{"compound": "Ca₂SiTe₄", "space_group": "#11", "method": "HSE06 hybrid DFT", "V/N [Å^3/atom]": 32.2}
{"compound": "niobium monoselenide", "space_group": "#129", "method": "SevenNet-0 (machine-learned potential)", "remark": "doubtful: it relaxed to a cell whose proportions differ from the given one's by over 8%", "V/N [Å^3/atom]": 21.5}
{"compound": "C₂N₂S₂Se", "space_group": "#62", "method": "HSE06+D3(BJ)", "V/N [Å^3/atom]": 19.1, "lab value": "volume 20.37 Å³/atom (diffraction)"}
{"compound": "B₆P₃AsSb₂", "space_group": "#156", "method": "GAM", "V/N [Å^3/atom]": 13.9}
{"compound": "BeAg2SnTe4", "space_group": "C2", "method": "MACE-MPA-0 (machine-learned potential)", "V/N [Å^3/atom]": 31.0}
{"compound": "rock-salt cadmium(II) selenide", "system": "under uniaxial strain of +0.75% in the [001] direction", "method": "r2SCAN meta-GGA", "V/N [Å^3/atom]": 23.1, "lab value": "unstrained CdSe (P63mc): volume 28.05 Å³/atom (diffraction)"}
{"compound": "KIBr", "space_group": "#8", "method": "r2SCAN meta-GGA", "V/N [Å^3/atom]": 42.6}
{"compound": "Bi₂PS", "space_group": "#166", "method": "r2SCAN meta-GGA", "V/N [Å^3/atom]": 25.0}